As measured, unstrained TiSe2 (1T, normal (undistorted) phase, P-3m1) has a band gap of 0.08 eV (single crystal, ARPES). We ran HSE06+D3(BJ) on 1T-TiSe2 (space group P-3m1) (+3.6% uniaxial strain along [11-20]) and found that its calculated band-gap energy is 0.00 eV. When Sc3As2S (space group P-3m1) is calculated with MS0, the mean atomic volume is 19.8 Å3/atom. When Mo2TiSi2C5 (space group R3m, No. 160) (+2% (0001) biaxial strain) is calculated with r2SCAN, the calculated band-gap energy is 0.00 eV. We ran PBEsol on FeMnNb (space group Imma, No. 74) and found that its heat of formation is -0.20 eV/atom. Experiment gives unstrained GeO2 (P42/mnm) a volume of 9.21 Å³/atom (diffraction). We ran PBEsol on rutile germania (space group P42/mnm, No. 136) (+1% [110] uniaxial strain) and found that its mean atomic volume is 9.5 Å3/atom. We ran PBEsol on Pd5TiP (space group P4/mmm, No. 123) and found that its bulk modulus B is 199 GPa. We ran DD-r2SCANH on CN2OS2 (space group P212121, No. 19) and found that its calculated Eg^dir is 5.004 eV. When CsClF6 (space group R-3, No. 148) (+1.6% (0001) biaxial strain) is calculated with HSE06+BSE, the EB of the lowest-lying direct exciton is 3.052 eV and the EX (lowest bright state) is 2.425 eV.